Simulation summary

Q: What does r2SCAN+D3(BJ) give for TaTi4Nb4 (Fmm2)?
A: The mean atomic volume is 17.2 Å^3/atom.

Q: What does HSE06 give for the (001) surface of ZrTiO4 (C2/m) (14.4 Å film)?
A: The computed E_gap is 4.16 eV.
In the lab, bulk ZrTiO4 (alloy, Pbcn) shows a band gap of 3.65 eV (diffuse reflectance at room temperature).

Q: What does LDA give for a two-dimensional (2D) nanosheet of SnGeBi4Se8 (Cm, No. 8) (2 layers)?
A: The computed E_gap is 0.00 eV.

Q: What does HSE06 give for a neutral Bi vacancy (site 1 of 4) in Ca4Ni3Bi8 (P-4m2) (30-atom cell) (remark: doubtful: the cells may differ in a second way, such as a distortion that only some of them made, so their differences needn't come from the stated change)?
A: The DOS within ~0.4 eV of E_F is 0.432 states/eV per atom.

Q: What does PBEsol give for aluminum-site tin in AlCo2Si2 (P-3m1, No. 164) (1 in 9)?
A: The DOS within ~0.4 eV of E_F is 0.325 states/eV per atom.

Task: estimate the SevenNet-l3i5 (machine-learned potential) result for Au2Ag2AsF (Fdd2, No. 43).
Answer: formation enthalpy -0.15 eV per atom

Q: What does vdW-DF-cx give for the (010) surface of orthorhombic ZnGeN2 (Pna21) (6.4 Å film) (remark: doubtful: it includes the strain energy of another functional's geometry)?
A: The specific surface energy is 2.03 J m⁻².

Q: What does HSE06+D3(BJ) give for selenium-site bromine (site 2 of 2) in W2SSe2Te (P3m1, No. 156) (1 in 8)?
A: The computed widest band gap in the vicinity of the Fermi level is 0.484 eV and the computed HOMO-LUMO gap is 0.000 eV.

Q: What does rMS-RPBEl give for Nb substituting for Ti in Ti2CAs (R-3m) (1 in 14) (remark: doubtful: it includes the strain energy of another functional's geometry)?
A: The substitution energy E_sub is 0.52 eV.

Task: estimate the HSE06 result for a neutral iron-on-chromium antisite in Cr2FeKO8 (C2/m, No. 12) (36-atom cell) (remark: not the ground state).
Answer: computed widest band gap in the vicinity of the Fermi level 2.633 eV, computed HOMO-LUMO gap 2.633 eV, net μ_spin per cell 17 μB and maximum site-projected spin moment 4.140 μB

Q: What does PBEsol give for Co4Cr3Mn5Ge4 (P-43m, No. 215) (remark: doubtful)?
A: The optical reflectance for 589 nm light is 64.03 %, the index of refraction at 589 nm is 4.899, the extinction coefficient at 589 nm is 4.436, the index of refraction at 193 nm is 1.733 and the extinction coefficient at 193 nm is 2.038.

Q: What does r2SCAN give for the (100) surface of Rb2CrCl4 (I4/mmm) (5.0 Å film)?
A: The mean NN distance is 2.681 Å, the vertical distance between the film's topmost and bottommost nuclei is 3.595 Å and the min. internuclear distance is 2.379 Å.

Q: What does vdW-DF2 give for the Hg3S2Se (010) surface (Cc, No. 9) (12.7 Å film)?
A: The computed E_gap is 0.57 eV.

Task: estimate the PBEsol result for the RhBaTeO6 (11-20) surface (P312, No. 149) (10.5 Å film).
Answer: specific surface energy 0.96 J m⁻²

Task: estimate the r2SCAN result for Mo5B2As (I4/mcm, No. 140).
Answer: formation enthalpy -0.30 eV per atom

Q: What does r2SCAN+SOC give for the IrSr2N2 (001) surface (I4/mmm, No. 139) (12.4 Å film)?
A: The specific surface energy is 0.76 J m⁻².

Q: What does WC give for the Sn10Au4Ni (0001) surface (R-3m, No. 166) (19.9 Å film)?
A: The DOS within ~0.2 eV of E_F is 0.462 states/eV per atom.

Q: What does vdW-DF3-opt1 give for Sn15ZnIr8 (F-43m, No. 216)?
A: The DOS within ~0.4 eV of E_F is 0.466 states/eV per atom.

Q: What does PET-OMat-S (machine-learned potential) give for cobalt-site nickel (11-fold site) in Co5MnGe3 (P63/mcm, No. 193) (1 in 20) (remark: not the ground state)?
A: The substitution energy E_sub is -0.21 eV.

Q: What does r2SCAN give for FeMn4Ge3 (P-31m, No. 162)?
A: The DOS within ~0.4 eV of E_F is 0.413 states/eV per atom, the spin polarization near E_F is -18.89 % and the maximum site-projected spin moment is 3.552 μB.

Q: What does HSE06 give for the CoFeTa4 (100) surface (I422, No. 97) (6.0 Å film)?
A: The work function is 3.35 eV.

Task: estimate the r2SCAN+rVV10 result for S substituting for N (next to 6 Ti) in HfTi2N3 (P4/nmm) (1 in 24) (remark: doubtful).
Answer: substitution energy E_sub 2.22 eV

Q: What does HISS give for the CoCeC2 (010) surface (Cc, No. 9) (13.0 Å film) (remark: doubtful: this k-mesh is coarse for a metal)?
A: The work function is 2.85 eV.

Task: estimate the LDA result for the Al3Pt (100) surface (Pnma, No. 62) (6.8 Å film).
Answer: DOS within ~0.2 eV of E_F 0.203 states/eV per atom